First-principles data

- BaCaTi$_{2}$O$_{6}$ (No. 99): PW91 volume 12.6 Å³ per atom
- InGa$_{2}$As$_{3}$ (No. 44), ε$_{biax}$ = -0.5% in the (010) plane: PBE volume 25.5 Å³ per atom
- SnGe$_{3}$Si$_{2}$N$_{8}$ (No. 6): PBE volume 12.6 Å³ per atom
- NbSnS$_{4}$ (No. 187): rVV10 volume 21.5 Å³ per atom
- In$_{2}$TeSe (No. 160), pressure: 2 GPa: r2SCAN+rVV10 volume 30.6 Å³ per atom
- CdZn$_{2}$S$_{3}$ (No. 119): PBE volume 22.0 Å³ per atom
- Cs2HfCl6 (Fm-3m): PW91 volume 34.1 Å³ per atom
- zincblende copper(I) chloride: PBE volume 20.0 Å³ per atom; vs expt.: volume 19.90 Å³/atom (diffraction)
- AgCuAl$_{2}$ (No. 156): MACE-MPA-0 (machine-learned potential) volume 15.5 Å³ per atom
- MgZn$_{2}$S$_{2}$Se (No. 156), pressure: 3 GPa: PET-MAD-S 1.6 (machine-learned potential) volume 20.8 Å³ per atom
- GaAlSb$_{2}$ (No. 160): PBE+D3(BJ) volume 29.1 Å³ per atom
- SiSn (No. 51), uniaxial [010] strain of -2%: LDA volume 25.9 Å³ per atom
- PdAg$_{4}$Cd$_{2}$In (No. 166), pressure: 1.5 GPa: PBE volume 18.6 Å³ per atom
- Cd3HgS3Se (P3m1): Stillinger-Weber (force field) volume 25.6 Å³ per atom
- AuInO$_{2}$ (No. 123): rVV10 volume 15.5 Å³ per atom
- MnFeCo$_{2}$ (No. 44): MEAM (force field) volume 11.5 Å³ per atom
- Ru (Fm-3m): PBEsol volume 13.4 Å³ per atom; vs expt.: Ru (P63/mmc): volume 13.57 Å³/atom (diffraction)
- Sn$_{3}$Ge$_{5}$ (No. 6), pressure: 1 GPa: r2SCAN volume 26.8 Å³ per atom
- Li2TaNbO6 (R3), at 12 GPa: PET-MAD-S 1.6 (machine-learned potential) volume 10.0 Å³ per atom
- Sn$_{2}$Hg$_{2}$Se$_{3}$Te (No. 47): PET-OMat-S (machine-learned potential) volume 27.4 Å³ per atom
- GeAs$_{2}$STe$_{3}$ (No. 44): SevenNet-0 (machine-learned potential) (remark: doubtful: it relaxed to a cell whose proportions differ from the given one's by over 8%) volume 27.3 Å³ per atom
- NaLiBa$_{6}$N$_{2}$ (No. 187), ε$_{biax}$ = +2% in the (0001) plane: MACE-MPA-0 (machine-learned potential) volume 44.7 Å³ per atom
- ScInN$_{2}$ (No. 166), uniaxial [0001] strain of -4.5%: MACE-MPA-0 (machine-learned potential) volume 11.8 Å³ per atom
- Ba$_{2}$SrSi$_{6}$N$_{2}$O$_{12}$ (No. 143), pressure: 3 GPa: MACE-MPA-0 (machine-learned potential) volume 13.4 Å³ per atom